crystal  symmetry  system  functional  mean atomic volume [Å3/atom]  experiment
AgCu3Pt2 intermetallic  P3m1, No. 156  -  EAM (force field)  13.5  -
SrMg3La2 intermetallic  P4/mmm, No. 123  -  r2SCAN meta-GGA  33.3  -
tantalum hafnium vanadium nitride TaHfVN3  P-6, No. 174  -  r2SCAN+SOC  11.0  -
ordered Mg0.25Cd0.75Te0.25S0.75  Cm, No. 8  -  r2SCAN meta-GGA  26.9  -
ordered Sc0.75Al0.25N  Pm-3m, No. 221  -  rSCAN  10.7  -
copper germanium telluride  Imm2, No. 44  -2.25% uniaxial strain along [001]  r2SCAN meta-GGA  26.7  -
NiCu4 intermetallic  I4/m, No. 87  +1.2% biaxial strain in the (001) plane  HSE06 hybrid DFT  11.7  -
yttrium scandium tungsten oxide Y4Sc2WO12  P1, No. 1  -  DFT (PBEsol)  12.6  -
AlBP2  R3m  at 8 GPa  DFT (PBEsol)  14.8  -
Ca2Rh3Ni intermetallic  R-3m, No. 166  -  r2SCAN meta-GGA  16.9  -
magnesium indium selenide  I-42m, No. 121  -  PET-OMat-S (machine-learned potential)  29.6  -
HfV4W intermetallic  F-43m, No. 216  -  TM  15.0  -
ordered CsYS1.5Te0.5  P3m1, No. 156  -1.5% biaxial strain in the (0001) plane  DFT (PBEsol)  29.4  -
rock-salt ScP  Fm-3m  -  r2SCAN meta-GGA  18.8  volume = 18.74 Å³/atom (diffraction)
ordered Hf2AlSi0.5Ge1.5  Cm, No. 8  -  SOGGA  17.0  -
cobalt nickel silicide Co3NiSi8  Pm-3m, No. 221  +4.5% biaxial strain in the (110) plane  r2SCAN+rVV10  13.1  -
Al3NP2  P3m1, No. 156  at 5 GPa  HSE06 hybrid DFT  16.1  -
SnGe  P-3m1  at 4 GPa  MACE-MPA-0 (machine-learned potential)  27.6  -
Ga3AlPAs3  Amm2  +1.5% biaxial strain in the (001) plane  DFT (PBEsol)  22.4  -
ordered MgSn0.5Si0.5N2  I-42m, No. 121  -4.5% uniaxial strain along [100]  r2SCAN meta-GGA  11.9  -
CsZn2BO3Cl2  R32, No. 155  -1% biaxial strain in the (0001) plane  DFT (PBEsol)  22.5  -
monoclinic CaGe2O5  -  -  rigid-ion Morse (force field)  11.8  CaGe2O5 (P1): volume = 11.28 Å³/atom (diffraction)
barium lanthanum tantalum oxide Ba2LaTaO6  C2/m, No. 12  at 5 GPa  PET-MAD-S 1.6 (machine-learned potential)  15.6  -
Ga4NP2As  Cm, No. 8  +1.2% biaxial strain in the (001) plane  GFN1-xTB (tight binding)  20.5  -
In3AlSb4  P-43m  -  PET-OMat-S+D3(BJ) (machine-learned potential)  33.5  -
Ti5Pt3 intermetallic  P-4m2, No. 115  -  EAM (force field)  16.8  -
Mg2Si  Fm-3m  -  B3LYP  21.5  volume = 21.22 Å³/atom (diffraction)
ordered Mg0.5Cd0.25Hg0.25S0.25Se0.75  Amm2, No. 38  -  SG4  26.3  -
strontium hafnium platinum arsenide SrHfPtAs2  I-4m2, No. 119  -  PET-OMat-S (machine-learned potential)  23.1  -
Cd3GeI8  R-3m, No. 166  +1% biaxial strain in the (0001) plane  r2SCAN+rVV10  36.4  -
PdNiGa intermetallic  P4/nmm, No. 129  -  DFT (PBEsol)  13.2  -
orthorhombic tridymite (silica)  C2221, No. 20  +1.6% uniaxial strain along [100]  SCAN+rVV10  14.7  unstrained SiO2 (C2221): volume = 15.08 Å³/atom (diffraction)